Computed values

## TiPtSi (Pnma, no. 62)
PET-OMat-S (machine-learned potential) results
atomic volume: 15 Å³/atom

## HfPt2Se6 (C2/m)
MACE-MPA-0+D3(BJ) (machine-learned potential) results
atomic volume: 22 Å³/atom

## ordered Zn₀.₂₅Cd₀.₇₅Te₀.₇₅Se₀.₂₅ (R3m, no. 160)
DFT-PBEsol results
atomic volume: 31 Å³/atom

## Ti₂NbN₃ (I4/mmm, no. 139)
PET-OMat-S (machine-learned potential) results
atomic volume: 10 Å³/atom

## bct carbon (I4/mmm, no. 139)
DFT (LDA) results
atomic volume: 6 Å³/atom
experiment: C (Fd-3m): volume = 5.67 Å³/atom (303 K, diffraction)

## ordered Sc₀.₆Al₀.₄N (I4/mmm, no. 139)
SevenNet-0 (machine-learned potential) results
atomic volume: 10 Å³/atom

## In2SeS (R3m)
MACE-MPA-0+D3(BJ) (machine-learned potential) results
atomic volume: 29 Å³/atom

## FeB-type hafnium monosilicide
PET-OMAD-S (machine-learned potential) results
atomic volume: 17 Å³/atom
experiment: volume = 16.97 Å³/atom (diffraction)

## ordered Al₀.₂₅In₀.₅Ga₀.₂₅Te (I222, no. 23)
DFT (LDA) results
atomic volume: 27 Å³/atom

## silicon(IV) oxide (SiO₂) (I-4, no. 82)
non-SCC DFTB (tight binding) results
remark: doubtful
atomic volume: 15 Å³/atom
experiment: SiO2 (P3121): volume = 12.58 Å³/atom (diffraction)

## SnSSe (Cm, no. 8)
PET-OMat-S+D3(BJ) (machine-learned potential) results
atomic volume: 24 Å³/atom

## CaMg₃F₈ (Pm-3m, no. 221)
PET-MAD-S 1.6 (machine-learned potential) results
atomic volume: 11 Å³/atom

## InSc₂BN₄ (Cm, no. 8)
DFT-PBEsol results
atomic volume: 12 Å³/atom

## PtAuBiSn (P3m1, no. 156)
DFT-r2SCAN results
atomic volume: 23 Å³/atom

## In5P2As2Sb (Imm2)
PBE+D3(BJ) results
atomic volume: 29 Å³/atom

## Ga₂AlNP₂ (Cm, no. 8)
PET-MAD-S 1.6 (machine-learned potential) results
atomic volume: 17 Å³/atom

## As2S3 (P-1)
PBE+D3(BJ) results
atomic volume: 24 Å³/atom
experiment: volume = 24.42 Å³/atom (diffraction)

## PaSO (F-43m, no. 216)
MACE-MPA-0 (machine-learned potential) results
atomic volume: 18 Å³/atom

## Zn₂As₃I (C2/c, no. 15)
PET-MAD-S 1.6 (machine-learned potential) results
atomic volume: 24 Å³/atom

## MnNbAs₂ (P-3m1, no. 164)
PET-OMat-S (machine-learned potential) results
atomic volume: 17 Å³/atom

## ordered In₀.₅Al₀.₅N (Pmn2₁, no. 31)
DFT-PBE results
atomic volume: 13 Å³/atom

## CdSbGaS₄ (C2, no. 5)
DFT-PBEsol results
atomic volume: 25 Å³/atom

## Rb2SnI6 (Fm-3m)
DFT (LDA) results
atomic volume: 40 Å³/atom
experiment: volume = 43.36 Å³/atom (diffraction)

## Sn₄Si₇Ge (Cm, no. 8)
DFT-PBEsol results
atomic volume: 25 Å³/atom